When Mn3AgO6 [Cc] is calculated with r2SCAN, the net moment is 1.0 μB/atom.
When Ni2ReSi [No. 225] is calculated with optB86b-vdW (remark: doubtful), the net moment is 0.1 μB/atom.
We ran PBEsol on RuAg2 [Fm-3m] and found that its net moment is 0.6 μB/atom.
We ran AM05 on Fe5Pt3 [Im-3m] (on the lattice of Fe5Co3) and found that its net moment is 1.9 μB/atom.
When praseodymium oxychloride [No. 129] is calculated with TPSS, the net moment is 0.7 μB/atom.
When Co4YLu [No. 216] ((001)-layered antiferromagnetic order) is calculated with PBE, the net moment is 0.0 μB/atom.
When NiPtO2 [No. 166] is calculated with SCAN (remark: not the ground state), the net moment is 0.3 μB/atom.
We ran HSE06 on CoMg3O4 [Pm] and found that its net moment is 0.0 μB/atom.
We ran PBEsol on chromium niobate [No. 63] (remark: not the ground state) and found that its net moment is 0.5 μB/atom.
Measurements on unstrained FeCl2 (R-3m) find a saturation moment per atom of 1.467 μB (single crystal, in a saturating field, 4.2 K, saturation magnetisation above the metamagnetic transition). When ferrous chloride [No. 12] (at the lattice parameters of MnCl2) is calculated with r²SCAN+rVV10, the net moment is 0.0 μB/atom.
Experimentally, unstrained Ru2FeSn (Heusler, Fm-3m) has a saturation moment per atom of 0.825 μB (77 K, in a field of 7 kOe). We ran PBEsol on Ru2FeSn [Fm-3m] (+2.4% biaxial strain in the (001) plane, other dimensions held) and found that its net moment is 1.0 μB/atom.
We ran LDA on Ni2CoMo2 [No. 107] (at the lattice parameters of Fe2CoNi2) and found that its net moment is 0.3 μB/atom.
When VNbTi2S8 [No. 47] (strained +3% in shear between [010] and [100]) is calculated with LDA, the net moment is 0.0 μB/atom.
We ran r2SCAN on Re2VSr4O12 [No. 148] and found that its net moment is 0.2 μB/atom.
We ran PBE on Sr2RuNbO6 [P4/mmm] (+1% uniaxial strain along [110]) and found that its net moment is 0.1 μB/atom.
When Cu3Co3Sb2 [No. 99] is calculated with PBEsol, the net moment is 0.3 μB/atom.